We ran r2SCANh on KB₃O₅ (P2₁/c, #14) and found that its theoretical energy band gap is 6.8 eV.

In the lab, SrPbO3 (Pnma) shows a band gap of 1.76 eV (optical). When orthorhombic SrPbO₃ (Pnma, #62) is calculated with PBE0, the theoretical energy band gap is 2.1 eV.

Measurements on Cr2O3 (R-3c) find a band gap of 3.4 eV. When Cr2O3 (R-3c) is calculated with AM05, the theoretical energy band gap is 1.2 eV.

When LiAlSi2O6 (C2/c) is calculated with LAK, the theoretical energy band gap is 6.7 eV.

When RuSe2 (Pa-3) is measured, the band gap is 0.9 eV. When RuSe2 (Pa-3) (on the r2SCAN structure) is calculated with LC-ωPBE, the theoretical energy band gap is 5.9 eV.

In experiments on Zn2Mo3O8 (P63mc), the band gap is 1.9 eV. When Zn₂Mo₃O₈ (P6₃mc, #186) (on the r2SCAN+U structure) is calculated with r2SCAN+U's gap plus its shift to 300 K, by r2SCAN's harmonic phonons, and in part a learned potential's expansion of a structure that it relaxed and DFT didn't, the theoretical energy band gap is 1.7 eV.

As measured, SrB4O7 (Pmn21) has an optical gap of 10.33 eV (orthorhombic Pmn21, optical absorption edge). When SrB₄O₇ (Pmn2₁, #31) is calculated with r2SCAN, the theoretical energy band gap is 8.0 eV.

Measurements on Nd4InSbS9 (tetragonal) find a band gap of 2.12 eV. We ran G0W0 from r2SCAN on Nd₄InSbS₉ (P4₃2₁2, #96) (on the r2SCAN structure) (remark: 4f levels left out) and found that its theoretical energy band gap is 3.5 eV.

In experiments on Cs2TlAgBr6 (Fm-3m), the band gap is 0.95 eV (double perovskite, direct, parity-forbidden transition). When Cs2TlAgBr6 (Fm-3m) is calculated with B3LYP, the theoretical energy band gap is 0.4 eV.

In the lab, TbMnO3 (Pnma) shows a smallest direct gap of 1.7 eV (single crystal, 295 K, ellipsometry). When TbMnO3 (Pnma) is calculated with B3LYP (remark: 4f levels left out), the theoretical energy band gap is 3.2 eV.

As measured, ZrNiSn (F-43m) has a band gap of 0.45 eV (half-Heusler, single crystal, optical reflectivity with Kramers-Kronig analysis). We ran MS2 on half-Heusler ZrNiSn and found that its theoretical energy band gap is 0.5 eV.

In the lab, TlSe (I4/mcm) shows a band gap of 0.74 eV. We ran QSGW on tetragonal TlSe (on the r2SCAN+rVV10 structure) and found that its theoretical energy band gap is 1.0 eV.

We ran HSE06, corrected for spin-orbit coupling on Ca₄Al₆WO₁₆ (I4̄3m, #217) and found that its theoretical energy band gap is 5.5 eV.

When K2Au2SnS4 (P-1) is measured, the band gap is 2.75 eV (triclinic). When K₂Au₂SnS₄ (P1̄, #2) (on the r2SCAN+rVV10 structure) is calculated with mTASK, the theoretical energy band gap is 3.0 eV.

When BaSnO3 (Pm-3m) is measured, the band gap is 3.1 eV (perovskite). When perovskite BaSnO₃ (on the r2SCAN structure) is calculated with r2SCAN0, the theoretical energy band gap is 3.7 eV.

As measured, CsAuBr3 (I4/mmm) has a band gap of 1.6 eV (optical measurement). When mixed-valence perovskite CsAuBr₃ is calculated with B3LYP, the theoretical energy band gap is 2.0 eV.